Cu2HfTe3 (C2/m): calculated and measured properties

Volume: calculated: BEEF-vdW 25.84 Å³/atom; DFT-r2SCAN 25.08 Å³/atom; DFT-PBEsol 23.79 Å³/atom; DFT-HSE06 25.1 Å³/atom; r2SCAN+rVV10 24.48 Å³/atom; SevenNet-0 (machine-learned potential) 25.48 Å³/atom; DFT-PBE 25.42 Å³/atom; MACE-MPA-0 (machine-learned potential) 25.54 Å³/atom | expt.: 24.42 Å³/atom (diffraction)